DFT results

crystal & symmetry & case & experimental value & method & remark & formation energy from the elements [eV atom⁻¹] \\
\hline
wurtzite mercuric sulfide & - & wurtzite starting geometry & HgS (P3121): formation enthalpy = -0.3014 eV/atom (298 K, red form) & r2SCAN+D3(BJ) & - & -0.23 \\
Ga₂OTeI₂ & Pmm2, no. 25 & - & - & GGA-PBEsol & doubtful: it includes the strain energy of another functional's geometry & -0.58 \\
Ag3In5 & Amm2 & - & - & r2SCAN+D4 & doubtful: it includes the strain energy of another functional's geometry & 0.02 \\
ZrPtS₄ & P2/m, no. 10 & - & - & LDA & doubtful: it includes the strain energy of another functional's geometry & -1.01 \\
Pb₃Hg₃S₂Se₄ & P4mm, no. 99 & - & - & PET-MAD-S 1.6 (machine-learned potential) & - & -0.37 \\
Cr₂PtSe₂Te₄ & P3m1, no. 156 & - & - & GGA-PBEsol & doubtful: it includes the strain energy of another functional's geometry & -0.28 \\
Dy₂Co₃Sn₂Si₃ & Ibam, no. 72 & - & - & GGA-PBE & - & -0.50 \\
β-Si3N4 & P63/m & started as P63 & formation enthalpy = -828 kJ/mol (powder, 298.15 K, fluorine combustion calorimetry) & GGA-PBEsol & - & -1.26 \\
Pb₂HfSnO₆ & Fm3̄m, no. 225 & - & - & LDA & doubtful: it includes the strain energy of another functional's geometry & -2.35 \\
Zn₅HgTe₆ & P3m1, no. 156 & - & - & AM05 & doubtful: it includes the strain energy of another functional's geometry & -0.33 \\
Mn₃WO₆ & P1̄, no. 2 & - & - & PBE+U & - & -2.14 \\
K₂TaNbO₆ & Fm3̄m, no. 225 & - & - & GGA-PBE & doubtful: it includes the strain energy of another functional's geometry & -2.57 \\